Calculated properties

Sc3GaO6 (R3), (11-20) biaxial strain, ε = +1.5%; PBEsol0; calculated band-gap energy: 6.71 eV
Si2N2O (Cmc21), -0.8% biaxial strain in the (001) plane; DFT (r2SCAN); V/N: 11.7 A^3/atom [measured: unstrained Si2N2O (Cmc21): volume = 11.82 Å³/atom (diffraction)]